Calculated properties

- Li$_{2}$AgCl$_{3}$ (space group Immm): PET-OMat-S (machine-learned potential) volume per atom 19.1 A^3/atom
- Au$_{2}$CuSn$_{3}$ (space group P$\bar{3}$1m), Ga-on-Au substitution (Ga$_{Au}$) (site 1 of 3), with 12.5% gallium: revPBE+D3(BJ) density of states within about 0.4 eV of the Fermi energy 0.360 states/eV per atom
- WZ InP (10$\bar{1}$0), film thickness 3.6 Å: HSE06@PBE calculated direct gap E$_{g}$,dir 2.421 eV; vs measured: InP (P63mc): band gap 1.42 eV (nanostructure, 300 K, photoluminescence)
- zinc-blende AlP (space group F$\bar{4}$3m): revPBE+D3(BJ) (remark: doubtful: it includes the strain energy of another functional's geometry) formation enthalpy -0.52 eV/atom; vs measured: formation enthalpy -39.3 kcal/mol, or -0.852 eV/atom (298 K)
- NbWGeSi$_{3}$ (space group Pm), neutral antisite Ge on the Si sublattice (Ge$_{Si}$) (next to 4 Ge, 3 Nb, 1 Si and 2 W), 24-atom supercell: DFT-PBEsol average outward breathing displacement of the defect's nearest neighbours 0.019 Å, maximum displacement of a host atom from its unrelaxed position 0.030 Å
- beta-Li3PO4 (space group Pmn21): r2SCAN0 calculated band-gap energy 9.08 eV; vs measured: Li3PO4 (γ, Pnma): band gap 8.0 eV (single crystal)
- Mg₄AsBr₃Cl₂ (space group P31m): HSE06@PBE calculated largest energy gap near the Fermi level 3.018 eV, calculated HOMO-LUMO gap 3.018 eV
- Ge$_{2}$Sb$_{2}$Te$_{5}$ (010) (space group Cm), film thickness 6.0 Å: WC (remark: doubtful: it includes the strain energy of another functional's geometry) surface energy 0.20 J/m^2
- ordered Mg$_{0.2}$Zn$_{0.8}$O (space group R3m), neutral missing O atom (v$_{O}$) (site 2 of 5), 30-atom cell, chemical potentials of the pure elements: DFT-PBE formation enthalpy 4.19 eV
- Cu$_{8}$O$_{2}$SeS (space group F$\bar{4}$3m): DFT-PBEsol formation enthalpy -0.16 eV/atom
- InGaSSe (space group R3m), sheet, layer count 1: r2SCAN+D3(BJ) electron effective mass m* 0.19 m_0
- TaSnSe$_{2}$S$_{2}$ (space group Pm): PBE+D3(BJ) volume per atom 23.0 A^3/atom
- MgAl$_{2}$ (space group Cmmm), neutral missing Al atom (v$_{Al}$) (site 3 of 3), 36-atom supercell: DFT-r2SCAN average outward breathing displacement of the defect's nearest neighbours -0.033 Å, maximum displacement of a host atom from its unrelaxed position 0.265 Å
- corundum-type In$_{2}$O$_{3}$ (0001), film thickness 12.3 Å: HSE06@PBE calculated band-gap energy 2.59 eV; vs measured: bulk In2O3 (corundum (α), R-3c): optical gap 3.7 eV
- Bi$_{3}$As$_{5}$ (space group R3m), neutral antisite Bi on the As sublattice (Bi$_{As}$) (next to 3 Bi), 32-atom supercell: DFT (LDA) calculated HOMO-LUMO gap 0.000 eV
- AlB2N2P (space group Cm), neutral P vacancy, 36-atom cell, from the pure elements: r2SCAN+D3(BJ) formation enthalpy 3.32 eV